Compound  Space group  System  experimental value  Theory  Remark  Result
PtTe  P42/mmc  (101) surface, 13.6 Å film  bulk PtTe (R-3m): band gap 0 eV (a metal, no gap)  HISS+SOC  -  theoretical band gap 0.80 eV
hafnium trisulfide  P2$_{1}$/m, #11  -  optical gap 1.95 eV (ZrSe3 type, diffuse reflectance spectroscopy)  DD-PBE0  -  theoretical band gap 1.90 eV
kesterite-type copper zinc tin sulfide  -  Si$_\text{Zn}$, substitution level 1/4  -  HSE06  doubtful  theoretical largest spacing between adjacent energy levels near the Fermi level 0.810 eV
K3H2F  Immm  -  -  PBEsol  -  average electron effective mass 0.68 mₑ
Cu$_{2}$MnTeO$_{6}$  R3, #146  -  -  r2SCAN  -  largest local spin magnetic moment μ$_{spin}$ 2.898 μ_B
hexagonal mercury(II) oxide  -  Co$_\text{Hg}$, doped with 8.33% cobalt  -  PBEsol+DMFT  -  largest long-lived d-shell local moment in the paramagnetic state 2.841 μ_B; largest instantaneous d-shell moment m$_{inst}$ 2.873 μ_B
ordered Sc$_{0.4}$In$_{0.2}$Ga$_{0.4}$N(100) surface  C2/m, #12  film 10.4 angstroms in thickness  -  r2SCAN  -  electron affinity χ 4.28 eV
Ba2V2O7  C2/m  (110) surface, 18.5 Å film  -  r2SCAN  doubtful: the cells may differ in a second way, such as a distortion that only some of them made, so their differences needn't come from the stated change  surface energy 0.43 J/m²
ordered Hf$_{0.5}$Zr$_{1.5}$Se$_{3}$  R3, #146  -  -  SG4  doubtful: it includes the strain energy of another functional's geometry  formation energy -1.35 eV atom⁻¹
gallium antimonide-I  -  Mn$_\text{Ga}$, substitution level 1/16  -  r2SCAN+rVV10  -  largest local spin magnetic moment μ$_{spin}$ 4.197 μ_B
Pb$_{3}$SeTe$_{2}$(010) surface  C2/c, #15  film 6.7 angstroms in thickness  -  mBEEF  -  E$_{vac}$ − E$_{VBM}$ 4.60 eV
BiCu$_{2}$Sc$_{2}$(101) surface  P4/mbm, #127  film 8.4 angstroms in thickness  -  r2SCAN  -  mean nearest-neighbour (NN) spacing 2.556 Å; slab thickness between the outermost nuclei 7.362 Å; minimum nearest-neighbour distance 2.382 Å
alpha-copper(II) pyrovanadate(010) surface  -  film 15.2 angstroms in thickness  -  HISS  not the ground state; doubtful: it includes the strain energy of another functional's geometry  surface energy 0.45 J/m²
ordered Hg$_{0.25}$Zn$_{0.75}$S  P-43m, #215  In$_\text{Hg}$, substitution level 1/4  -  LDA  doubtful: it includes the strain energy of another functional's geometry  energy of substitution 0.35 eV
ULiN$_{2}$  I4$_{1}$/amd, #141  -  -  PBEsol  -  electronic density of states near the Fermi level (within about 0.4 eV) 0.927 states/eV per atom; electron spin polarization in an energy window around E$_{F}$ 66.00 %; largest local spin magnetic moment μ$_{spin}$ 0.797 μ_B
ordered Sc$_{0.2}$In$_{0.6}$Al$_{0.2}$N  Imm2, #44  -  -  HSE06  -  cell parameter a 3.429 Å; unit-cell parameter b 3.430 Å; cell length c 23.99 Å; mass per unit volume 5.724 g/cc; mean nearest-neighbour (NN) spacing 2.074 Å; mean separation ⟨d⟩ between scandium and its 4 closest neighbors 2.089 Å
Ni$_{4}$ZrHf$_{2}$Ge$_{2}$Si$_{2}$  Imm2, #44  -  -  PET-OMat-S (machine-learned potential)  -  mean atomic volume 14.6 Å3/atom
ZnInF5  C2/c  Se substituting for F (site 1 of 3), 1 in 20  -  GAM  -  net spin magnetic moment per cell 0.999 μ_B; largest local spin magnetic moment μ$_{spin}$ 0.542 μ_B
AlIn$_{2}$PAs$_{2}$  I-4m2, #119  Te$_\text{As}$, doped with 10% tellurium  -  r2SCAN  -  cell parameter a 4.198 Å; cell length c 17.87 Å; average nearest-neighbor distance at the 4-coordinate dopant site 2.804 Å; relative variation of the volume per atom 2.622 %
SrAs  Immm  (100) surface, 11.4 Å film  -  HSE06  -  electron affinity χ 2.75 eV
Al$_{4}$Ni$_{2}$MoTi  Pmm2, #25  Nb$_\text{Mo}$, substitution level 1/4  -  LDA  -  electronic density of states near the Fermi level (within about 0.4 eV) 0.714 states/eV per atom
CoTiSr$_{2}$Ba$_{2}$O$_{8}$  Amm2, #38  -  -  PET-OMat-S (machine-learned potential)  -  K$_{0}$ 101 GPa
RbFr$_{4}$Br$_{5}$(100) surface  Immm, #71  film 10.2 angstroms in thickness  -  HSE06  -  electron affinity χ 1.47 eV
ordered NbMoS$_{3.5}$Se$_{0.5}$  P3m1, #156  -  -  r2SCAN+D3(BJ)  -  cell parameter a 3.266 Å; cell length c 24.62 Å
CuLuO$_{2}$  R-3m, #166  Hf$_\text{Lu}$, substitution level 1/7  -  HSE06  -  theoretical largest spacing between adjacent energy levels near the Fermi level 3.648 eV; theoretical occupied-unoccupied gap 0.000 eV
Au$_{3}$PtLa$_{4}$Ge$_{8}$  Cm, #8  -  -  r2SCAN  -  mean atomic volume 21.9 Å3/atom
Ir5RhAl6  Cmmm  -  -  BLYP  -  electronic density of states near the Fermi level (within about 0.4 eV) 0.333 states/eV per atom
Hf4NbZn5  P4/mmm  (101) surface, 9.8 Å film  -  PBEsol  -  electronic density of states near the Fermi level (within about 0.2 eV) 0.913 states/eV per atom
ordered LaRh$_{2}$Ge$_{1.5}$Si$_{0.5}$  P-4m2, #115  V$_\text{Ge}$[0] (4-fold site), pure-element reservoirs, 40-atom supercell  -  PET-MAD-S 1.6 (machine-learned potential)  -  formation enthalpy 1.38 eV
CaMg6Zn6  P6/mmm  -  -  PBEsol  -  C33 118.7 GPa; C44 32.68 GPa; ν$_{H}$ 0.230; isotropic aggregate V$_{P}$ 5.013 km s⁻¹; polycrystalline transverse sound velocity 2.969 km s⁻¹; elastic-constant Debye temperature T$_{D}$ 370.8 K
VYN$_{2}$  P6$_{3}$/mmc, #194  -  -  optPBE-vdW  doubtful: it includes the strain energy of another functional's geometry  formation energy -1.35 eV atom⁻¹
Ti2WMoC3  P1  Nb-on-Mo substitution, 1-in-4 replacement  -  MS0  doubtful: it includes the strain energy of another functional's geometry  energy of substitution -0.73 eV